Simulation summary

r2SCAN+SOC predicts that a gallium substitutional on aluminum (Ga_Al) in Pt₂PdAl (P4/mbm) (substitution level 1/8) has a ΔE_sub of 0.84 eV.
HSE06 gives a mercury substitutional on indium (Hg_In) in YTl₂InBr₆ (R3) (substitution level 1/4) (remark: doubtful: a missing or small moment may come from starting with too little spin, or none) a computed max. energy gap near E_F of 2.729 eV and a computed HOMO-LUMO gap of 0.000 eV.
GAM gives AgInS₂O₈ (C2/m) (remark: doubtful) a harmonic average of the effective mass of holes over crystal directions of 3.219 m0.
r2SCAN+SOC predicts that Mg3Ag2Ga9 (Immm) has a DOS within ~0.4 eV of E_F of 0.258 states/eV per atom.
r2SCAN+D3(BJ)+SOC gives a neutral Sn interstitial in SrMgAlSn2 (I-4m2) (45-atom cell, from the pure elements) (remark: doubtful: it includes the strain energy of another functional's geometry) a ΔE_f of 1.71 eV.
AM05+SOC predicts that fcc Co has a DOS within ~0.4 eV of E_F of 1.146 states/eV per atom, a max. atomic spin moment m_s of 1.608 μB and a highest atom-resolved orbital moment m_L in absolute value of 0.068 μB. As measured, Co (cubic close-packed (fcc), nanocrystalline, Fm-3m) has an ordered moment of 1.8 μB (film, 21.6 nm, for Co, 300 K, SQUID magnetometry).
PBEsol+SOC gives the Sc₅CoAg₄ (110) surface (P4/mmm) (4.6 Å slab) a DOS within ~0.2 eV of E_F of 1.042 states/eV per atom and a max. atomic spin moment m_s of 0.001 μB.
AM05 predicts that Y3Sc2GaSe6 (Cm) has a DOS within ~0.4 eV of E_F of 0.466 states/eV per atom and a mixing energy relative to YScSe₂ and YGaSe₂ in the R3m structure of 18.04 meV atom⁻¹.